formula	space group	functional	volume [Å³ per atom]	experiment
Mg$_2$Zr$_2$Ti	I4/mmm, #139	PBEsol	21.1	-
Li$_4$SO$_3$H$_4$	Pm, #6	PBEsol	9.4	-
TaCoTe$_5$	Cmcm, #63	rVV10	27.2	-
Rb$_2$ScSbTe$_4$	P2/m, #10	mBEEF	36.5	-
WTi$_2$VC$_4$	R3m, #160	PET-OMAD-S (machine-learned potential)	9.7	-
VAsTe	Immm, #71	PBEsol	18.6	-
orthorhombic ScAlSe3	Cmc21, #36	PET-MAD-S 1.6+D3(BJ) (machine-learned potential)	23.5	-
BaCaCdPAs	Cmc2$_1$, #36	r2SCAN	27.7	-
fluorite-type purple plague	-	r2SCAN	18.1	volume = 18.00 Å³/atom (diffraction)
PdRh$_4$Pt$_3$Ag$_4$	Cm, #8	PBEsol	14.9	-
Sc$_2$SbSe	C2/m, #12	LDA	21.4	-
Cu$_2$SnTe$_2$S	Cc, #9	SevenNet-0 (machine-learned potential)	26.2	-
Zr12Ir2Te3Se	P-6	PBEsol	20.7	-
Sr$_4$RuO$_6$	R$\bar{3}$c, #167	r2SCAN	14.9	-
Li$_3$BiO$_4$	Fmmm, #69	MACE-MPA-0+D3(BJ) (machine-learned potential)	10.0	-
ordered Si$_{0.5}$Sn$_{0.5}$	Fmmm, #69	PBEsol	28.2	-
Ti$_8$Ni$_2$CuAg	I4/mmm, #139	optPBE-vdW	15.6	-
TaV4Ni	Cmmm	PET-OMat-S (machine-learned potential)	13.8	-
TaNb3Ru4	I4/mmm	optPBE-vdW	16.1	-
Hg$_2$ZnTe$_3$	I$\bar{4}$m2, #119	r2SCAN	33.0	-
Ca2SCl2	R-3m	PET-OMat-S+D3(BJ) (machine-learned potential)	25.3	-
TiPt3	I4/mmm	r2SCAN	15.1	TiPt3 (P-3m1): volume = 14.61 Å³/atom (diffraction)
YTaN2O	Ima2	MACE-MPA-0 (machine-learned potential)	12.7	-
NbCuTe$_2$	P2$_1$/m, #11	r2SCAN+SOC	22.7	-